HSE06+D3 predicts that C26H16O2 in P21/c has a computed direct band gap of 2.639 eV.

BEEF-vdW gives Fe3Ir intermetallic in P4/mmm a polycrystalline longitudinal elastic wave velocity vl of 5.242 km s⁻¹, a polycrystalline transverse sound velocity of 2.823 km s⁻¹ and a Debye temperature derived from elastic moduli of 399.6 K.

HSE predicts that SrHgAs (strontium mercury arsenide) in P-6m2 has a computed energy band gap of 0.0 eV.

GGA-PBEsol predicts that Ru3Ni2Co2 intermetallic in R-3m has a ΔHf of 0.2 eV per atom.

sX-LDA predicts that MnCu2GeS4 in I-42m has a maximum spin magnetic moment on a single atom of 4.654 μ_B. In experiments on MnCu2GeS4 (Pmn21), the ordered moment is 4.3 μB (for Mn, neutron diffraction).

r²SCAN gives Be2Zn3S5 in R3m (+2.4% uniaxial strain along [0001], other dimensions held) a ΔE vs. the undeformed cell of 5.319 meV per atom and a uniaxial normal stress (compression negative) of 4.119 GPa.

rev-vdW-DF2 gives Nb5S2 (niobium sulfide) in I4/mmm (remark: doubtful) a near-Fermi-level density of states (DOS, window half-width ≈ 0.2 eV) of 0.677 states/eV per atom.

LDA+SOC gives UCoP2 in P4/nmm (+2% uniaxial strain along [001]) a net spin moment of 0.3 μB/atom.